Simulation summary

[r²SCAN+D4] LiC32O4N2H33 (P1, triclinic): computed bandgap = 1.93 eV
[HSE06] VO2F·H2O (Pc, monoclinic): computed bandgap = 3.70 eV
[HSE06+D3] Al2CTe (I-42d, tetragonal): computed bandgap = 1.32 eV
[DD-r²SCANH with spin-orbit coupling] ordered Hg0.5Cd0.5BeSe2 (I-4, tetragonal): computed bandgap = 2.42 eV
[HSE06] calcium monotelluride (P63/mmc, hexagonal): computed bandgap = 2.77 eV [experiment: CaTe (Fm-3m): optical gap = 4.1 eV]
[HSE06] Sr3SnS (Pnma, orthorhombic): computed bandgap = 1.18 eV
[r2SCAN] Li3Mg24Zn8Al3HfO40 (P3, trigonal): computed bandgap = 3.00 eV
[HSE06] TaSi4N7 (F-43m, cubic): computed bandgap = 3.03 eV